Simulation summary

Q: What does DFT-LDA give for a neutral O vacancy (site 3 of 4) in CsLiCd3O4 (space group Cm) (27-atom cell, from the pure elements) (remark: doubtful: it includes the strain energy of another functional's geometry)?
A: The formation energy is 3.73 eV.

Q: What does HSE06 hybrid DFT give for a neutral missing zirconium atom (12-fold site) in cubic Zr4N (space group Pm-3m) (40-atom supercell, N-rich conditions) (remark: doubtful: it includes the strain energy of another functional's geometry)?
A: The formation energy is 1.34 eV.

Q: What does optB88-vdW give for a (010)-oriented monoclinic GaAlB2P4 surface (space group Cm) (d_slab = 3.5 Å)?
A: The calculated band gap is 1.70 eV.

Q: What does rev-vdW-DF2 give for rhodium-site iridium in tetragonal Hf3Rh2Co (space group P4/mmm) (25% Ir doping)?
A: The density of states within about 0.4 eV of the Fermi level is 0.912 states/eV per atom, the net spin moment of the cell is 0.000 μB and the largest spin moment on one atom is 0.000 μB.

Q: What does r2SCAN+rVV10 give for S substituting for O (site 2 of 4) in Ti3SnO8 (space group P2) (1 in 16)?
A: The substitution energy is 4.58 eV.

Q: What does r2SCAN meta-GGA give for a (010)-oriented monoclinic VTaO4 surface (space group P21/c) (d_slab = 7.0 Å)?
A: The net magnetic moment is 0.33 μB per atom.

Q: What does r2SCAN meta-GGA give for rhombohedral Y3Sc4InN8 (space group R3m)?
A: The lattice constant a is 3.311 Å and the lattice constant c is 64.42 Å.

Q: What does DFT (PBEsol) give for Sc2NbB6 (space group P6/mmm)?
A: The volume is 9.4 Å³ per atom.

Q: What does HISS give for nitrogen-site carbon (site 2 of 8) in trigonal Hf3Zr4TiN8 (space group P3m1) (12.5% C doping)?
A: The density of states within about 0.4 eV of the Fermi level is 0.173 states/eV per atom.

Q: What does HISS give for B substituting for N in Ti3Zn3N (space group Fd-3m) (1 in 4)?
A: The density of states within about 0.4 eV of the Fermi level is 0.500 states/eV per atom.

Q: What does r2SCAN+D3(BJ)-ATM give for the (010) surface of BaI2O6 (space group C2/c) (7.9 Å film)?
A: The surface energy is 0.43 J/m².

Experimentally, MgS (Fm-3m) has a bulk modulus of 78.9 GPa (powder, high-pressure equation of state).
Task: estimate the HSE06 hybrid DFT result for tetragonal magnesium sulfide (MgS) (space group P42/mnm).
Answer: bulk modulus 55 GPa

Task: estimate the r2SCAN meta-GGA result for vanadium-site bismuth (9-fold site) in orthorhombic SrV3O7 (space group Pmmn) (1 out of 12).
Answer: net spin moment of the cell 10 μB and largest spin moment on one atom 0.773 μB

Q: What does HSE06 hybrid DFT give for the (100) surface of Zr2PtSi2 (space group P4/mbm) (6.3 Å film)?
A: The ionization potential is 3.93 eV.

Task: estimate the r2SCAN meta-GGA result for the (001) surface of LaPb (space group I41/amd) (16.6 Å film).
Answer: density of states within about 0.2 eV of the Fermi level 0.717 states/eV per atom

Q: What does EAM (force field) give for Ti2Co2Al (space group P4/mbm) (remark: doubtful: it relaxed to a cell whose proportions differ from the given one's by over 8%)?
A: The lowest optical phonon at the zone centre (negative if imaginary) is -50.39 cm⁻¹.